With DFT-PBEsol, we obtain for a Zr-on-Y substitution (site 1 of 2) in Y2ScInN4 (space group P2/m) (1 in every 8 substituted) an a-axis length of 5.725 Å, a b-axis lattice constant of 3.331 Å, a length of lattice vector c of 5.789 Å, a ⟨d⟩ from the doped site to its 6 NNs of 2.287 Å and a change in cell volume per atom of -1.292 %.
Calculations on a P-on-N substitution in Ti3CN2 (space group P-3m1) (doped with 25% phosphorus) with DFT-PBE yield an a-axis length of 3.080 Å, a length of lattice vector c of 7.806 Å, a ⟨d⟩ from the doped site to its 6 NNs of 2.522 Å and a change in cell volume per atom of 9.213 %.
As measured, Sc2In (P63/mmc) has a = 5.05, c = 6.3 Å (powder). Calculations on Sc2In (space group P6_3/mmc) with DFT-PBEsol yield an a-axis length of 4.988 Å, a length of lattice vector c of 6.195 Å, a D_calc of 5.094 g/cm^3, a mean nearest-neighbour (NN) spacing of 2.952 Å and a minimum atomic pair distance r_min of 2.880 Å.
With DFT-PBE, we obtain for an In-on-Hg substitution in HgAl2S4 (space group I4_1/amd) (1 in every 4 substituted) an a-axis length of 7.397 Å, a length of lattice vector c of 10.38 Å, a ⟨d⟩ from the doped site to its 4 NNs of 2.561 Å and a change in cell volume per atom of 1.067 %.
In the lab, Cs2IrCl6 (Fm-3m) shows a = 10.212 Å. Calculations on Cs2IrCl6 (space group Fm-3m) with DFT-PBEsol yield an a-axis length of 10.13 Å, a D_calc of 4.285 g/cm^3, a mean nearest-neighbour (NN) spacing of 2.604 Å and a minimum atomic pair distance r_min of 2.322 Å.
In the lab, AgCl (Fm-3m) shows a = 5.54 Å (sodium chloride structure, 298 K) and a density of 5.55 g/cm³ (chlorargyrite). With DFT-PBE, we obtain for rock-salt AgCl (space group Fm-3m) an a-axis length of 5.611 Å, a D_calc of 5.390 g/cm^3, a mean nearest-neighbour (NN) spacing of 2.805 Å and a minimum atomic pair distance r_min of 2.805 Å.
With DFT-r2SCAN, we obtain for a P-on-C substitution in TaHf5CN5 (space group P3m1) (1 in every 4 substituted) an a-axis length of 3.227 Å, a ⟨d⟩ from the doped site to its 6 NNs of 2.408 Å and a change in cell volume per atom of 1.859 %.
Measurements on Ir (fcc, Fm-3m) find a density of 22.5 g/cm³ (293 K). With DFT-PBE, we obtain for hexagonal close-packed Ir an a-axis length of 2.750 Å, a length of lattice vector c of 4.453 Å, a D_calc of 21.88 g/cm^3, a mean nearest-neighbour (NN) spacing of 2.735 Å and a minimum atomic pair distance r_min of 2.735 Å.
With DFT-PBEsol, we obtain for Ge substituting for Ga in GaAl2 (space group P-3m1) (1 in 9) an a-axis length of 2.869 Å, a ⟨d⟩ from the doped site to its 12 NNs of 2.879 Å and a change in cell volume per atom of 0.196 %.
With DFT-r2SCAN, we obtain for a Fe-on-Mn substitution in rutile-type MnF2 (1 in every 8 substituted) an a-axis length of 4.842 Å, a length of lattice vector c of 3.297 Å, a ⟨d⟩ from the doped site to its 6 NNs of 2.083 Å and a change in cell volume per atom of -1.038 %.
Calculations on a P-on-N substitution in Ta2N (space group P-3m1) (1 in every 9 substituted) with DFT-PBEsol yield an a-axis length of 3.120 Å, a length of lattice vector c of 4.843 Å, a ⟨d⟩ from the doped site to its 6 NNs of 2.314 Å and a change in cell volume per atom of 3.280 %.
With DFT-PBEsol, we obtain for Li2CuAlAs2 (space group R3m) an a-axis length of 4.132 Å, a length of lattice vector c of 20.38 Å, a D_calc of 4.204 g/cm^3, a mean nearest-neighbour (NN) spacing of 2.448 Å and a minimum atomic pair distance r_min of 2.368 Å.